Q: What does GGA-PBE give for FePtMnNi (space group Pmmm)?
A: The net magnetic moment is 1.79 μB/atom.

Task: estimate the HSE result for TiRbOSe (space group Pmm2, #25).
Answer: net magnetic moment 0.25 μB/atom

Q: What does GGA-PBEsol give for Cu2AgNi (space group P-3m1, #164)?
A: The bulk modulus is 160 GPa.

Q: What does CHGNet 0.3.0 (machine-learned potential) give for IrCu2 (space group P-3m1) (-4.5% biaxial strain in the (0001) plane)?
A: The lowest optical phonon at the zone centre (negative if imaginary) is 66.22 cm⁻¹.

Task: estimate the GGA-PBEsol result for Zr3Ge3Si6N16 (space group P1, #1).
Answer: mean electron effective mass 0.54 m_e

Q: What does PBE+D3(BJ) give for In2SSe2 (space group P-3m1) (+2% biaxial strain in the (0001) plane)?
A: The volume is 25.1 Å³/atom.

Q: What does PBE+D3 give for MgAlCH (space group P4/mmm, #123)?
A: The density of states within about 0.2 eV of the Fermi level is 0.103 states/eV per atom.

Task: estimate the SevenNet-0 (machine-learned potential) result for c-ZrO2 (at 2 GPa).
Answer: lowest optical phonon at the zone centre (negative if imaginary) 202.3 cm⁻¹

Task: estimate the HSEsol result for TaCu3Se4 (space group P-43m, #215).
Answer: calculated smallest direct gap 2.926 eV

Task: estimate the GGA-PBE result for K3Ca3CoSb4 (space group P63mc).
Answer: calculated gap between filled and empty bands at the mesh's k-points, which can be wider than the band gap (0 if under 0.1 eV) 0.00 eV

Task: estimate the PET-OMAD-S (machine-learned potential) result for cubic Laves phase Pd2Sr (space group Fd-3m, #227).
Answer: volume 19.6 Å³/atom
As measured, it has a volume of 19.97 Å³/atom (diffraction).

Task: estimate the SevenNet-l3i5 (machine-learned potential) result for ordered Mg2Sn0.5Ge0.5 (space group P4/mmm, #123).
Answer: elastic constant C44 16.87 GPa, Poisson's ratio (Hill average) 0.347, longitudinal speed of sound in a polycrystal 4.488 km/s, transverse speed of sound in a polycrystal 2.172 km/s and elastic Debye temperature 251.2 K